FeNiB(110) [No. 69], 3.6 Å slab by PBEsol => magnetic moment 0.81 μB/atom
HInO2 [No. 31] by r2SCAN => lattice constant a 3.299 Å, lattice constant b 4.597 Å, lattice constant c 5.300 Å, density 6.109 g/cm³, mean distance to the nearest neighbour 1.432 Å, shortest distance between two atoms 1.030 Å [experiment: a = 3.27, b = 4.56, c = 5.26 Å (diffraction, on the paper's own axes), density = 6.25 g/cm³ (X-ray density)]
IrSi(001) [No. 198], 7.1 Å slab by PBEsol => surface energy 1.59 J/m2
NaBaBi [No. 189] by HSE06@PBE => calculated band gap 0.97 eV
rhombohedral MoB2(11-20), 9.1 Å slab by PBE+rVV10L => density of states within about 0.2 eV of the Fermi level 0.439 states/eV per atom
LiAgSe(100) [No. 4], 8.2 Å slab by PBEsol => surface energy 0.44 J/m2
ordered InSe0.5S0.5 [No. 31], neutral Se-on-In antisite (next to 1 In and 3 S), 32 atoms per supercell, pure elements as reference by PBEsol => formation energy 2.26 eV
Sn2PbSi [No. 11] by PBEsol => density of states within about 0.2 eV of the Fermi level 0.112 states/eV per atom
VCoSi(100) [No. 62], 8.9 Å slab by PBEsol => density of states within about 0.2 eV of the Fermi level 0.810 states/eV per atom
ordered Si1.5Ge0.5C [No. 119] by PBEsol => density of states within about 0.2 eV of the Fermi level 0.196 states/eV per atom
WMoIrCo4Cu [No. 6] by r2SCAN => formation energy 0.12 eV/atom
BiSb3Se2Te4 [No. 160] by LAK => calculated widest gap near the Fermi level 0.283 eV, calculated gap between filled and empty levels 0.283 eV